Simulation summary

HSE predicts that Sr₇CaRu₈F₄₈ in P1̄ has a calculated band gap of 2.6 eV. HSE predicts that Pb6SnO8 in F-43m has a calculated band gap of 3.2 eV. r²SCAN predicts that Hf₂NiSi₂ in C2/m has a calculated band gap of 0.0 eV. HSE predicts that CaTi₄N₆ in C2/m has a calculated band gap of 1.1 eV. r²SCAN gives Zr7GeV16O56 in R-3 a calculated band gap of 2.9 eV. HSE predicts that CaNb₂N₄ in Pnma has a calculated band gap of 2.2 eV. r2SCAN+rVV10 gives zircon-type scandium arsenate a calculated band gap of 4.6 eV. HSE06+D3 gives alpha-platinum dioxide in P6₃mc a calculated band gap of 3.2 eV. In experiments on PtO2 (P-3m1), the band gap is 1.8 eV (nanostructure, quoted from Jin et al.). r2SCANh gives Pb₇CdZr₄Ti₄O₂₄ in Fmm2 a calculated band gap of 3.4 eV. r²SCAN predicts that YbAl2Ge2 in P-3m1 has a calculated band gap of 0.0 eV. HSE predicts that Cd₃Te₂S in P3m1 has a calculated band gap of 1.0 eV. r²SCAN predicts that Bi₆O₈S in R3̄ has a calculated band gap of 2.4 eV. r²SCAN gives CePtBi in F4̄3m a calculated band gap of 0.1 eV. r²SCAN gives W8Cr in R-3 a calculated band gap of 0.0 eV. HSE gives Rb₂Sn₃O₇ in Pnma a calculated band gap of 3.5 eV. r2SCANh predicts that Be₇Cd₈ZnSi₁₆As₃₂ in I4̄ has a calculated band gap of 1.9 eV. r2SCAN+rVV10 gives La₄Au₂O in Cmce a calculated band gap of 0.0 eV. r2SCANh gives La₂₄Ga₇SbO₄₈ in Cm a calculated band gap of 3.5 eV. HSE predicts that Nd₃GdAl₄O₁₂ in Pm (remark: 4f levels left out) has a calculated band gap of 5.6 eV. HSE predicts that SiS in Cmcm has a calculated band gap of 0.9 eV. r²SCAN predicts that CoSn3Ge8Te12 in P1 has a calculated band gap of 0.0 eV. r²SCAN predicts that HoIrCu in Imma (remark: 4f levels left out) has a calculated band gap of 0.0 eV. HSE gives Y₄PtTe in P2₁/m a calculated band gap of 0.0 eV. HSE gives β-lithium arsenate a calculated band gap of 6.5 eV. HSE predicts that SbB₃O₆ in C2 has a calculated band gap of 5.3 eV. GGA-PBEsol predicts that Ti₃SbH in Pm3̄m has a calculated band gap of 0.0 eV. HSE predicts that SrNdCrO₄ in I4mm (remark: 4f levels left out) has a calculated band gap of 3.8 eV. r2SCANh predicts that ordered Cd₀.₅Zn₀.₅Te in I4̄2d has a calculated band gap of 1.9 eV. r²SCAN predicts that Sc₂FeRh₅B₂ in P4/mbm has a calculated band gap of 0.0 eV. evGW0 gives chalcopyrite lithium indium diselenide in I4̄2d a calculated band gap of 3.3 eV. Experiment gives LiInSe2 (Pna21) a band gap of 2.8 eV (295 K, optical absorption). r²SCAN gives MnCu₄In in P6₃mc a calculated band gap of 0.0 eV. HSE gives tristrontium aluminate (Sr₃Al₂O₆) in R3̄c a calculated band gap of 5.0 eV. Experimentally, Sr3Al2O6 (Pa-3) has a band gap of 6.3 eV.